Simulation summary

TiOHCl (#25)
functional: r2SCAN
electronic density of states near the Fermi level (within about 0.4 eV): 0.199 states/eV per atom
spin polarisation near the Fermi level: 56.33 %
largest local magnetic moment (spin contribution): 1.537 Bohr magnetons

WSeTe, In substituting for W (In$_{W}$) in a sheet, 1 in 12
functional: r2SCAN
a: 3.486 angstrom
lattice constant b: 6.019 angstrom
z$_{max}$ − z$_{min}$ of the atomic positions: 3.814 angstrom
average distance from the impurity site to the 6 nearest atoms: 2.826 angstrom
relative variation of the area per atom: 3.175 %

HfSnSSe$_3$ (#156), neutral vacant S site (Va$_{S}$), 24-atom cell
functional: PBE+D3(BJ)
remark: doubtful: the moment doesn't fit the electron count, so bands are partly filled on this k-mesh
total spin moment m$_s$ of the cell: 1.459 Bohr magnetons
largest local magnetic moment (spin contribution): 0.205 Bohr magnetons

SnSi$_3$O$_8$ (#71), Al substituting for Si (Al$_{Si}$) (6-fold site), 1 in 12
functional: PBEsol
remark: doubtful: it includes the strain energy of another functional's geometry
substitutional energy: 0.72 eV

Sn$_4$S$_7$Se (#160), As substituting for S (As$_{S}$) (site 2 of 3), 1 in 14
functional: LDA
substitutional energy: 1.99 eV

D019 WCo$_3$, (0001) surface plane, 6.1 Å film
functional: AM05
work function φ: 4.80 eV

Ge$_2$Si$_5$C (#25), neutral vacant Si site (Va$_{Si}$) (site 3 of 3), 32-atom cell, from the pure elements
functional: PBE
remark: doubtful: it includes the strain energy of another functional's geometry
formation enthalpy: 2.18 eV

Bi2OS2, sheet
functional: PBEsol
electron affinity: 4.15 eV

W$_2$Mo$_5$ (#12)
functional: EAM (force field)
remark: without LO-TO splitting
highest optical phonon frequency at Γ: 274 1/cm

MoAlB MAB phase
functional: PBEsol
mean atomic volume: 11.5 Å³/atom
experiment: volume 11.61 Å³/atom (diffraction)

MgZnW$_2$O$_8$ (#3), Cl substituting for O (Cl$_{O}$) (site 4 of 4), 1 in 16
functional: PBE
total spin moment m$_s$ of the cell: 1 Bohr magnetons

W$_3$S$_5$Se, neutral vacant W site (Va$_{W}$) (next to 4 S and 2 Se) in a sheet, 27-atom cell
functional: HSE06
remark: doubtful: the moment doesn't fit the electron count, so bands are partly filled on this k-mesh
theoretical largest E$_g$ near the Fermi energy: 0.812 eV
theoretical gap between the highest occupied and lowest unoccupied levels: 0.000 eV
total spin moment m$_s$ of the cell: 1 Bohr magnetons
largest local magnetic moment (spin contribution): 0.247 Bohr magnetons

SiGe (Imm2), neutral Si vacancy, 32-atom cell
functional: PBEsol
average outward breathing displacement of the defect's nearest neighbours: -0.235 angstrom
maximum host-atom displacement: 0.345 angstrom

NaCl-type cadmium(II) telluride, (110) surface plane, 8.6 Å film
functional: PBE
surface energy σ: 0.25 J/m²

In$_3$PAsSb (#156)
functional: PBEsol
Voigt–Reuss–Hill shear modulus: 24.60 GPa
modulus of elasticity (Hill average): 64.09 GPa
elastic tensor component C$_{11}$: 90.40 GPa
elastic tensor component C$_{12}$: 38.45 GPa
elastic tensor component C$_{13}$: 31.64 GPa
elastic tensor component C$_{33}$: 102.3 GPa

In$_2$TeS (#8)
functional: PBE+D3(BJ)
ω$_{max}$(Γ) of the simulation cell: 247.6 1/cm

In$_5$GaAl$_2$P$_6$Sb$_2$ (#6)
functional: MACE-MPA-0+D3(BJ) (machine-learned potential)
Voigt–Reuss–Hill shear modulus: 21.97 GPa
modulus of elasticity (Hill average): 59.39 GPa
ω$_{max}$(Γ) of the simulation cell: 410.5 1/cm
energy relative to the composition-weighted average of In$_3$AlP$_3$Sb and Ga$_3$AlP$_3$Sb in their R3m forms: 16.34 meV atom⁻¹
Poisson's ratio (Hill): 0.352
Vickers hardness (empirical model): 3.318 GPa

Li$_2$NbBiO$_6$ (#148), neutral vacant Li site (Va$_{Li}$), 40-atom cell
functional: PBE
total spin moment m$_s$ of the cell: 1 Bohr magnetons
largest local magnetic moment (spin contribution): 0.170 Bohr magnetons

Cd$_2$SSe (#160), (11-20) surface plane, 8.6 Å film
functional: Stillinger-Weber (force field)
surface energy σ: 0.84 J/m²

SrZn2Cu3 (P6/mmm)
functional: PET-OMAD-S (machine-learned potential)
bulk modulus: 78 GPa

AgGaSeTe (#8), (010) surface plane, 4.0 Å film
functional: PET-OMAD-S (machine-learned potential)
remark: doubtful: the cells may differ in a second way, such as a distortion that only some of them made, so their differences needn't come from the stated change
surface energy σ: 0.34 J/m²

cubic CsO$_4$Cl, (110) surface plane, 8.6 Å film
functional: PBE
remark: doubtful: the cell's symmetry or starting geometry may have kept it from a lower structure
theoretical E$_g$: 4.78 eV

InGaAsSb (#160), (11-20) surface plane, 6.6 Å film
functional: r2SCAN
E$_{vac}$ − E$_{VBM}$: 4.99 eV

alpha-Ga$_4$GeO$_8$, neutral O self-interstitial (O$_{i}$), 26-atom cell, from the pure elements
functional: PBEsol+D3(BJ)
remark: doubtful: it includes the strain energy of another functional's geometry
formation enthalpy: 1.69 eV

Pt$_2$Si$_3$ (#194), Zn substituting for Pt (Zn$_{Pt}$), 1 in 12
functional: SevenNet-0 (machine-learned potential)
substitutional energy: 1.68 eV

HfW (#65), (100) surface plane, 11.7 Å film
functional: r2SCAN
remark: doubtful: it includes the strain energy of another functional's geometry
surface energy σ: 2.41 J/m²

MgCd$_4$Se$_2$Te$_3$ (#119), (100) surface plane, 9.0 Å film
functional: r2SCAN
electron affinity: 3.74 eV

zinc-blende ZnSe (F-43m), (110) surface, 15.9 Å film
functional: PBE
E$_{vac}$ − E$_{VBM}$: 5.64 eV
experiment: ionisation energy 6.82 eV ((110) face, photothreshold)

spinel cadmium gallium oxide (#227), neutral vacant Ga site (Va$_{Ga}$), 28-atom cell
functional: PBE
average outward breathing displacement of the defect's nearest neighbours: 0.253 angstrom
maximum host-atom displacement: 0.290 angstrom

TaPO$_5$, (100)-oriented film, about 10 Å thick (on the ordered crystal's own axes), with Se for the outermost O
functional: rVV10
electron affinity: 4.83 eV

vanadium(IV) oxide (VO$_2$), (001)-oriented film, about 7 Å thick, with Mn for the outermost V
functional: PBE
theoretical E$_g$: 0.00 eV

MoWO$_6$ (#99)
functional: PBEsol
ω$_{max}$(Γ) of the simulation cell: 1015 1/cm